Calculated properties

* NaLi$_2$F$_3$ (P2$_1$/m): DFT-PBEsol lattice parameter a 5.353 Å, lattice constant b 2.958 Å, lattice constant c 7.316 Å
* rock-salt ScN: DFT (r2SCAN) lattice parameter a 4.510 Å, ρ 4.269 g/cm³, mean nearest-neighbour distance 2.255 Å, mean bond length at the Sc site for 6-fold coordination 2.255 Å; vs lab value: a = 4.498 Å (powder X-ray diffraction), density = 4.21 g/cm³ (cubic, theoretical density)